Compound  Symmetry  System  Functional  Remark  Result  measured
BaAlGaSe₄  Ama2  -1.5% [001] uniaxial strain  PBEsol  without LO-TO splitting  top optical phonon 388 cm-1  -
NbPd3  Fmmm  -  HISS  -  theoretical band gap 0.00 eV  -
Zn₂SnSiN₄  I4̄  -  PET-OMAD-S (machine-learned potential)  -  volume 11.7 Å³/atom  -
In₄AlP₄Sb  Imm2  +1.5% [010] uniaxial strain  PBEsol  -  volume 26.0 Å³/atom  -
In2Sc3P2N3  C2/m  -  PBEsol  doubtful: the cell and its end members may not have kept one structure  energy of mixing from In2Sc3N5 and In2Sc3P5 in the C2/m structure 198.1 meV/atom  -
MgCd₃Zn₂O₆  P3m1  -  PBEsol  -  elastic constant C44 17.98 GPa; Poisson's ratio (Hill average) 0.402; longitudinal speed of sound in a polycrystal 4.982 km/s; transverse speed of sound in a polycrystal 2.015 km/s; elastic Debye temperature 282.8 K  -
RhNiCu2  Pmm2  -  PBEsol  -  bulk modulus 199 GPa  -
Cs₂AuF  R3̄m  -  WC  -  elastic Debye temperature 107.7 K  -
TiAl3-type Pd₃In  -  pressure: 5 GPa  PET-OMat-S (machine-learned potential)  -  volume 15.9 Å³/atom  -
Mg₃CdSSeTe₂  Cm  -  PBEsol  -  theoretical smallest direct gap 1.495 eV  -
BeCd₂ZnTe₄  I4̄  -  MS-B86bl  -  hole mass (harmonic mean over directions) 0.237 m_e  -
B2 MgLa  -  -  PBEsol  -  lattice constant a 3.905 Å; density 4.550 g/cm³; mean distance to the nearest neighbour 3.382 Å  a = 3.97 Å (diffraction)
L10 FePt  P4/mmm  -  LDA  -  energy of formation -0.18 eV/atom  formation enthalpy -45.9 kJ/mol, or -0.238 eV per atom (give or take 0.02)
GaBAsSb  Cc  -  r2SCAN  -  density 5.705 g/cm³; mean distance to the nearest neighbour 2.246 Å; lattice constant a 7.788 Å; lattice constant b 7.786 Å; lattice constant c 6.540 Å; β of the conventional cell 125.5 °  -
Ti4NbWAl6  C2/m  -  r2SCAN-L  -  density of states within about 0.4 eV of the Fermi level 0.668 states/eV per atom  -
HfSiGe₂O₈  Cmmm  -  PBEsol  without LO-TO splitting  top optical phonon 849 cm-1  -